Computed values

TASK gives Zn2GeS4 (Pmn21, orthorhombic) a calculated bandgap of 3.39 eV.

hybrid DFT (HSE06) gives MgZn3S4 (P-43m, cubic) a calculated bandgap of 3.57 eV. In experiments on Zn0.75Mg0.25S (alloy, P63mc), the band gap is 3.95 eV (film, 300 K, optical transmission).

hybrid DFT (HSE06) predicts that S (sulphur) (P3221, trigonal) has a calculated bandgap of 2.94 eV. Measurements on S (Fddd) find a band gap of 2.65 eV (direct).

DFT (r2SCAN) predicts that K3Li3P2 (P3m1, trigonal) has a calculated bandgap of 0.17 eV.